rhombohedral copper tantalum niobium oxide Cu2TaNbO6 (space group R3) by PBEsol (remark: doubtful: it includes the strain energy of another functional's geometry) → formation enthalpy -2.0 eV per atom
tetragonal BiOBr by GW (G0W0@PBE) → theoretical E_gap 3.1 eV; vs measured: band gap = 2.8 eV (matlockite (PbFCl type), approximate)
CoPt (space group Pm-3m) by r2SCAN → DOS near E_F (about ±0.2 eV) 0.772 states/eV per atom, electron spin polarization in an energy window around E_F -77.21 %, maximum spin magnetic moment on a single atom 2.216 Bohr magnetons; vs measured: CoPt (P4/mmm): ordered moment = 1.7 μB (powder, for Co, neutron diffraction)
trigonal VSTe (space group P-3m1) by PBE (remark: doubtful: it includes the strain energy of another functional's geometry) → formation enthalpy -0.6 eV per atom
monoclinic SnGeO4 (space group P2_1/c), +0.5% biaxial strain in the (001) plane by PET-OMat-S (machine-learned potential) → ΔE vs. the undeformed cell 0.501 meV atom⁻¹, mean in-plane stress σ_∥ (positive = tensile) 1.431 GPa
C15 YIr2 (space group Fd-3m), -0.5% biaxial strain in the (001) plane by PET-MAD-S 1.6 (machine-learned potential) → ΔE vs. the undeformed cell 0.647 meV atom⁻¹, mean in-plane stress σ_∥ (positive = tensile) -1.159 GPa
rhombohedral NbTaLiKO6 (space group R3) by HSE06@PBE → theoretical direct band gap 4.414 eV
trigonal gallium aluminum nitride GaAlN2 (space group P3m1), P3m1 order with 17% unlike pairs by PBE → formation enthalpy -0.9 eV per atom
VMo3N4 (space group P-3m1) by PET-OMat-S (machine-learned potential) → VRH shear modulus G 213.8 GPa, Hill-averaged Young's modulus 532.6 GPa, c11 588.2 GPa, c12 212.6 GPa, c13 202.7 GPa, c33 743.2 GPa
trigonal Ge2BiInS5 (space group P3m1) by r2SCAN+rVV10+SOC → formation enthalpy -0.4 eV per atom
hexagonal indium gallium sulfide InGaS2 (space group P6_3mc), on the lattice of InGaSe2 by HSEsol → theoretical E_gap 1.3 eV
monoclinic AlGa3InY3N8 (space group Pm), +3% uniaxial strain along [001], other dimensions held by PBE → hole effective mass m_h* harmonically averaged over directions 2.446 mₑ, ΔE vs. the undeformed cell 7.978 meV atom⁻¹, uniaxial stress (+ tensile, − compressive) 5.973 GPa